Calculated properties

1L-MoSe2 contacted by VSe2 by r2SCAN+rVV10 -> work of separation without relaxation 0.358 J/m^2, interlayer distance 3.23 Å, contact work function 5.22 eV, VL shift on addition of the two-dimensional layer -0.187 eV
1L-MoS2 contacted by TaC(100) by r2SCAN+rVV10 with HSE06 band edges (remark: this method failed a lab check: a barrier's change between two contacts, against spectra) -> n-type Schottky barrier height 0.215 eV, p-type Schottky barrier height 1.86 eV
Ir2Si (space group Pnma) by r²SCAN -> density 16.98 g/cm³, signed distance to the hull of all other phases (positive above) 75 meV per atom, cohesive energy per atom 6.80 eV atom⁻¹, density of states at the Fermi level 0.45 per eV per atom [lab value: density = 17.066 g/cm³ (X-ray)]
tetragonal Ga2GeTe (space group I-42d) by r2SCAN+rVV10 -> r2SCAN+rVV10 work of adhesion W_ad with Mg(0001) 1.05 J/m^2, interface energy with Mg(0001) (r2SCAN+rVV10) 0.38 J/m^2, r2SCAN+rVV10 wetting ratio with Mg(0001) 0.743
monoclinic Zn3TeSe2(22-1) slab (space group Cc) by r²SCAN -> E_surf 0.50 J/m^2
tetragonal Ga2MgEr2 (space group P4/mbm), partner: GaN(10-10), face: (2 1 1) by r2SCAN with HSE06's edges (remark: 4f levels left out) -> Schottky barrier height for electrons φ_Bn at the GaN(10−10) contact, calculated with r2SCAN and HSE06 band-edge positions 0.89 eV, Φ_Bp on GaN(10−10) (r2SCAN, HSE06 band edges) 2.31 eV
P212121 BaSiO3(001) on P-3m1 HfS2(0001) by r2SCAN+rVV10 with HSE06 band edges -> valence band lineup (film measured from the substrate) 0.156 eV, conduction band lineup (film measured from the substrate) 4.77 eV
rhombohedral IrF3(10-14)/cubic GaAs(110) by r2SCAN+rVV10 -> separation work 2.36 J/m^2, shortest interatomic distance across the interface 1.95 Å, dipole potential step across the interface 2.72 eV
Zn(0001)/SrF2(111) by r2SCAN+rVV10 with HSE06 band edges -> n-type Schottky barrier height 3.43 eV
Fm-3m CeO2(111) on Pmn21 Cu2HgSiSe4(010) by r2SCAN+rVV10 with HSE06 band edges -> valence band lineup (film measured from the substrate) -1.95 eV, conduction band lineup (film measured from the substrate) 0.485 eV
Pm-3m FeNi3(110) on P2/c ZnWO4(110) by r2SCAN+rVV10 -> shortest interatomic distance across the interface 1.92 Å, dipole potential step across the interface -1.35 eV
Fm-3m SrSe(100) on I4/mmm Sr2TiO4(001) by r2SCAN+rVV10 -> separation work 0.457 J/m^2, shortest interatomic distance across the interface 2.45 Å, dipole potential step across the interface 0.843 eV
1L-GeS contacted by NiAl(110) by r2SCAN+rVV10 with HSE06 band edges (remark: the sheet didn't stay whole; this method failed a lab check: a barrier's change between two contacts, against spectra) -> n-type Schottky barrier height 1.23 eV, p-type Schottky barrier height 1.17 eV
cubic LiAlSi(110) covered by rhombohedral SrZrN2(10-14) by r2SCAN+rVV10 with HSE06 band edges -> valence band lineup (film measured from the substrate) -0.767 eV, conduction band lineup (film measured from the substrate) -0.0829 eV
tetragonal RuO2(110)/cubic Ta(110) by r2SCAN+rVV10 -> separation work 4.95 J/m^2, shortest interatomic distance across the interface 1.88 Å, work function of the film minus that of the substrate 0.526 eV
cubic MgTe2(100)/orthorhombic Si2CN4(100) by r2SCAN+rVV10 -> separation work 0.589 J/m^2, shortest interatomic distance across the interface 2.16 Å, dipole potential step across the interface -0.405 eV
Al0.25Ga0.75P0.75Sb0.25/Al0.9375Ga0.0625As0.3125P0.6875, coherently strained to (001)-oriented AlAs0.625P0.375 by HSE06 + spin-orbit coupling -> conduction band lineup (second layer measured from the first layer) -0.418 eV, valence band lineup (first layer measured from the second layer) 0.846 eV, theoretical band gap E_g of the first layer 1.56 eV, theoretical band gap E_g of the second layer 1.99 eV
Pb(111) on MgCO3(10−14) (calcite structure) by r2SCAN+rVV10 (remark: this method failed a lab check: a work of adhesion's change between two substrates) -> ideal work of separation (W_sep) 0.290 J/m^2, effective work of adhesion min(W_sep, 2γ_metal) 0.291 J/m^2, equilibrium contact angle 112 degrees
P-43m Cu3TaSe4(100) on Pm-3m LaAlO3(100) by r2SCAN+rVV10 with HSE06 band edges -> valence band lineup (film measured from the substrate) 1.25 eV, conduction band lineup (film measured from the substrate) -1.22 eV
orthorhombic PbBr2(100)/cubic Si(111), coincidence cell 2 by r2SCAN+rVV10 -> shortest interatomic distance across the interface 2.28 Å
hexagonal MoSe2(0001) covered by hexagonal LiNbO2(0001) by r2SCAN+rVV10 with HSE06 band edges -> valence band lineup (film measured from the substrate) 1.00 eV, conduction band lineup (film measured from the substrate) 1.96 eV
interface between NbSi2 and InGaAs2(110) by r2SCAN with HSE06 band edges (remark: this method failed a lab check: a barrier's change between two contacts on one III–V crystal; this method failed a lab check: a barrier's change between two nitrides or other such compounds on Si or Ge) -> n-type Schottky barrier height -0.0309 eV, p-type Schottky barrier height 0.550 eV
PtTeS/GaGeTe van der Waals heterostructure by r2SCAN+rVV10 with HSE06 band edges (remark: unreliable, as it has next to no gap; this method failed a lab check: barrier for holes) -> valence band lineup (bottom layer measured from the top layer) 0.741 eV
ZnSe0.6875Te0.3125/In0.625Al0.3125Ga0.0625P on In0.625Ga0.375P(110) by HSE06 + spin-orbit coupling -> valence band lineup (first layer measured from the second layer) 0.146 eV, theoretical band gap E_g of the first layer 1.88 eV, theoretical band gap E_g of the second layer 2.16 eV
tetragonal SnO2(100) covered by cubic PtP2(110) by r2SCAN+rVV10 with HSE06 band edges -> valence band lineup (film measured from the substrate) 2.14 eV, conduction band lineup (film measured from the substrate) 1.05 eV
Pnma SrZnO2(001) on R-3m KTbS2(0001), fit 2 by r2SCAN+rVV10 with HSE06 band edges (remark: 4f levels left out) -> valence band lineup (film measured from the substrate) -3.06 eV, conduction band lineup (film measured from the substrate) -2.35 eV
C2/c PaCl5(110) on Fd-3m Si(111) by r2SCAN+rVV10 with HSE06 band edges -> valence band lineup (film measured from the substrate) -2.32 eV, conduction band lineup (film measured from the substrate) 0.0685 eV
cubic TaN(100)/tetragonal AgInTe2(001) interface by r2SCAN+rVV10 with HSE06 band edges (remark: this method failed a lab check: a barrier's change between two metals on one substrate) -> n-type Schottky barrier height 0.744 eV, p-type Schottky barrier height 0.0533 eV
Co3Ni (space group P63/mmc) by r²SCAN -> magnetization M 1.51 μ_B/atom
cubic ZnS(110)/rhombohedral Y6WO12(01-12) by r2SCAN+rVV10 -> separation work 1.43 J/m^2, shortest interatomic distance across the interface 1.96 Å, dipole potential step across the interface 3.24 eV
hexagonal AlAgO2 (space group P63/mmc) by r²SCAN -> volume per atom 11.0 Å³/atom [lab value: volume = 11.09 Å³/atom (diffraction)]
orthorhombic Ag3PSe4(010) covered by rhombohedral RbErS2(0001) by r2SCAN+rVV10 with HSE06 band edges (remark: 4f levels left out) -> valence band lineup (film measured from the substrate) 1.17 eV, conduction band lineup (film measured from the substrate) 3.00 eV